With PBE, we obtain for Ni3Tl2Ga (space group P6_3/mmc) a volume of 16 Å³ per atom.

Calculations on TaW2MoN4 (space group P-3m1) (-0.8% biaxial strain in the (0001) plane) with MACE-MPA-0 (machine-learned potential) yield a volume of 10 Å³ per atom.

With PBEsol, we obtain for YInN2 (space group P4/mmm) a density of 7.107 g/cm³, a mean distance to the nearest neighbour of 2.383 Å, a lattice constant a of 3.370 Å, a lattice constant c of 4.768 Å and a mean distance from the In site to its 6 nearest neighbours of 2.383 Å.

Calculations on TiSiO4 (space group F-43m) (on the lattice of GeSiO4) with PW91 yield a calculated band gap of 4.7 eV.

With PBE, we obtain for Ge5SiN8 (space group R-3m) (+3% biaxial strain in the (0001) plane, other dimensions held) a mean distance to the nearest neighbour of 1.960 Å, a shortest distance from N to its first shell of neighbours of 1.899 Å and a longest distance from N to its first shell of neighbours of 2.038 Å.

Calculations on rocksalt CaSe with LDA yield a volume of 24 Å³ per atom.

Calculations on ZrTiO4 (space group P2/c) (+1% biaxial strain in the (010) plane) with r²SCAN yield an energy relative to the unstrained cell of 1.566 meV/atom and a mean in-plane stress, positive in tension of 1.948 GPa.

Calculations on WTaTe4 (space group P-3m1) with PW91 (remark: doubtful: it includes the strain energy of another functional's geometry) yield a formation energy of -0.2 eV per atom.

With r²SCAN, we obtain for Mg2CdGe3O6 (space group Cm) (at 6 GPa) a calculated band gap of 1.2 eV.

Calculations on TaW7 (space group P2/m) with PET-OMat-S (machine-learned potential) yield a volume of 16 Å³ per atom.

With BLYP, we obtain for GeSiO4 (space group P2) a calculated band gap of 4.5 eV.

Calculations on zinc-blende CdS (space group F-43m) with PET-OMat-S (machine-learned potential) yield a formation energy of -0.6 eV per atom. As measured, it has a formation enthalpy of -147.6 kJ/mol (powder, 298 K, oxide melt drop solution calorimetry).

With MACE-MPA-0 (machine-learned potential), we obtain for VO2(R) (+2.4% biaxial strain in the (001) plane) an energy relative to the unstrained cell of 6.786 meV/atom and a mean in-plane stress, positive in tension of 3.387 GPa.

With PW91, we obtain for tetragonal rutile SnO2 (-1.5% uniaxial strain along [100]) (remark: without LO-TO splitting) a highest zone-center phonon of 727 cm⁻¹. When unstrained SnO2 (rutile, P42/mnm) is measured, the highest zone-centre phonon is 782 cm⁻¹ (single crystal, B2g, Raman active).

With revPBE, we obtain for Ba2InNbO6 (space group P4/mmm) a volume of 15 Å³ per atom.

Calculations on SiO2 (space group Cc) with HSE06 yield a calculated smallest direct gap of 7.334 eV. In the lab, SiO2 (P42/mnm) shows an optical gap of 8.75 eV (single crystal, 290 K, optical absorption threshold).